{"compound": "CdCl2-type NiCl2", "system": "-3% biaxial strain in the (0001) plane", "method": "HSEsol", "largest single-site spin moment (m_max) [μ_B]": 1.600, "experiment": "unstrained NiCl2 (R-3m): ordered moment 2.11 μB (for Ni)"}
{"compound": "Ge7Si5", "space_group": "Cm", "method": "rev-vdW-DF2", "computed minimum direct band gap [eV]": 0.605}
{"compound": "ordered NbAs0.25P0.75", "space_group": "C2", "system": "+1.5% biaxial strain in the (001) plane, other dimensions held", "method": "PET-OMAD-S (machine-learned potential)", "strain energy per atom [meV atom⁻¹]": 9.026, "mean in-plane normal stress in the tension-positive convention [GPa]": 5.806}
{"compound": "Pd3In4Sn", "space_group": "P4mm", "method": "PET-OMat-S (machine-learned potential)", "remark": "doubtful: it includes the strain energy of another functional's geometry", "enthalpy of formation [eV per atom]": -0.32}
{"compound": "ordered Hf0.5Ti0.5O2", "space_group": "P2_1/m", "method": "DFT (r2SCAN)", "mean atomic volume [Å³/atom]": 18.5}
{"compound": "Pd2Au", "space_group": "Immm", "method": "DFT-PBEsol", "mean atomic volume [Å³/atom]": 15.3}
{"compound": "monoclinic Cu2SnS3", "system": "+2.4% biaxial strain in the (001) plane, other dimensions held", "method": "WC", "strain energy per atom [meV atom⁻¹]": 12.48, "mean in-plane normal stress in the tension-positive convention [GPa]": 3.971}
{"compound": "Ca2LaCP", "space_group": "P4mm", "system": "at 2 GPa", "method": "DFT (LDA)", "DOS within ~0.2 eV of EF [states/eV per atom]": 0.109}